| compound | symmetry | case | theory | remark | result | expt. |
|---|---|---|---|---|---|---|
| Y3Ni2AgAl3 | P-62m, hexagonal | - | SevenNet-0 (machine-learned potential) | - | formation energy -0.54 eV per atom | - |
| TaV3Co4Ge4 | Cm | - | MACE-MPA-0 (machine-learned potential) | - | formation energy -0.33 eV per atom | - |
| KrF3 | P2_1/c, monoclinic | - | rVV10 | - | volume 16.4 Å³ per atom | - |
| CuSbS2 | R3m | - | GGA-PBEsol | - | hole mass (harmonic mean over directions) 0.282 m_e | - |
| ZnTe | P6_422, hexagonal | at 8 GPa | GLLB-SC | - | hole mass (harmonic mean over directions) 0.295 m_e | ZnTe (zincblende, F-43m) at ambient pressure: hole mass 0.65 m_e (300 K) |
| In4S2Se3Te | Pm, monoclinic | - | mTASK | - | median energy of the optical transitions 5.171 eV | - |
| Si3Nb2C2N3 | R3m, rhombohedral | at 16 GPa | PET-OMat-S (machine-learned potential) | - | volume 8.8 Å³ per atom | - |
| HfCr3Al2C2 | P3m1, trigonal | - | PET-OMat-S (machine-learned potential) | - | elastic constant C44 118.0 GPa; Poisson's ratio (Hill average) 0.209; longitudinal speed of sound in a polycrystal 6.401 km/s; transverse speed of sound in a polycrystal 3.882 km/s; elastic Debye temperature 550.0 K | - |
| Cs2NaLi2Br5 | P1, triclinic | - | evGW0@r2SCAN | - | computed smallest direct gap 7.093 eV | - |
| ZrV2N | P4/nmm, tetragonal | - | HSE | - | computed band gap 0.00 eV | - |
| CrAg2 | Cmcm, orthorhombic | using the CrPt2 cell parameters | r²SCAN | - | density of states within about 0.2 eV of the Fermi level 0.429 states/eV per atom; spin polarisation near the Fermi level 10.01 %; largest spin moment on one atom 3.881 μB | - |
| Sn2Pb3Si3 | Amm2, orthorhombic | - | SCAN+rVV10 | - | density of states within about 0.2 eV of the Fermi level 0.113 states/eV per atom | - |
| Sc6SnGeS4 | C2/m, monoclinic | ε_[010] = +1%, uniaxial | HSE | - | density of states within about 0.4 eV of the Fermi level 0.406 states/eV per atom | - |
| NiAlCl6 | C2/m, monoclinic | biaxially strained by +3% in the (100) plane | optPBE-vdW | - | magnetic moment 0.12 μB per atom | - |
| Ba3In2O5Se | P4/mmm | - | SCAN0 | - | computed smallest direct gap 2.524 eV | - |
| C2N2O | Cmce, orthorhombic | - | r2SCAN+D3(BJ) | - | formation energy 0.48 eV per atom | - |
| VCrMnGe | F-43m, cubic | ε_[110] = -1.2%, uniaxial | r²SCAN | doubtful | density of states within about 0.2 eV of the Fermi level 0.524 states/eV per atom; mean Fermi velocity 2.520 10⁵ m/s; spin polarisation near the Fermi level -99.67 %; largest spin moment on one atom 1.841 μB; energy relative to the unstrained cell 1.343 meV/atom; uniaxial stress, positive in tension -2.929 GPa | - |
| Pt7Pb | Fm-3m, cubic | biaxially strained by +1% in the (110) plane | SevenNet-0 (machine-learned potential) | - | energy relative to the unstrained cell 1.647 meV/atom; mean in-plane stress, positive in tension 1.629 GPa | - |
| MgHg2ZnTe4 | P-4m2 | +0.5% uniaxial strain along [001] | GGA-PBEsol | - | volume 32.5 Å³ per atom | - |
| PdPt2AsTe | P2_1/m, monoclinic | - | PBEsol+DMFT | - | computed band gap 0.00 eV | - |
| GaAl4N2As3 | R3m | - | mBEEF | doubtful: it includes the strain energy of another functional's geometry | formation energy -0.48 eV per atom | - |
| VPd7 | I4/mmm | +3% biaxial strain in the (110) plane | MEAM (force field) | - | energy relative to the unstrained cell 22.83 meV/atom; mean in-plane stress, positive in tension 8.139 GPa | - |
| VTe | Cmcm | - | PET-OMat-S (machine-learned potential) | doubtful: it relaxed to a cell whose proportions differ from the given one's by over 8% | volume 22.0 Å³ per atom | VTe (P63/mmc): volume 20.61 Å³/atom (diffraction) |
| ZnAl2GeO6 | P4/mmm | - | MACE-MPA-0 (machine-learned potential) | - | volume 11.1 Å³ per atom | - |